When AgMgAuSn in F-43m (at 4.5 GPa) is calculated with rev-vdW-DF2, the cell volume per atom is 18.5 Å³/atom. We ran PBEsol on fcc Ru and found that its cell volume per atom is 13.4 Å³/atom. As measured, Ru (P63/mmc) has a volume of 13.57 Å³/atom (diffraction). When PbSnI6 in R3 is calculated with PET-OMat-S+D3(BJ) (machine-learned potential), the cell volume per atom is 40.9 Å³/atom. When Sn2GeSeTe2 in P-3m1, No. 164 (-1.5% biaxial strain in the (10-10) plane) is calculated with LDA, the cell volume per atom is 27.1 Å³/atom.